With PET-OMAD-S (machine-learned potential), we obtain for AsCa2K2Sb (P4mm) an average volume per atom of 35 Å³ per atom.

With MACE-MPA-0 (machine-learned potential), we obtain for ZrSiO4 (zirconium(IV) silicate) (F-43m) an average volume per atom of 24 Å³ per atom. In experiments on ZrSiO4 (I41/amd), the volume is 10.91 Å³/atom (diffraction).

Calculations on Au3RbSe2 (P-3m1) (+0.75% uniaxial deformation along [0001]) with MACE-MPA-0 (machine-learned potential) yield an average volume per atom of 32 Å³ per atom. In experiments on unstrained Au3RbSe2 (P-3m1), the volume is 28.17 Å³/atom (diffraction).

Calculations on C15 ScAl2 (Fd-3m) (at 2.5 GPa) with PBE yield an average volume per atom of 18 Å³ per atom.